DFT results

As measured, PdSe (P42/mbc) has a volume of 19.50 Å³/atom (153 K, diffraction). With DFT (r2SCAN), we obtain for PdSe (palladium monoselenide) in P42/m an atomic volume of 20.1 Å^3/atom.
With DFT (r2SCAN), we obtain for Ga8 Pt3 U3 in C2/m a total magnetic moment per atom of 0.00 Bohr magnetons per atom.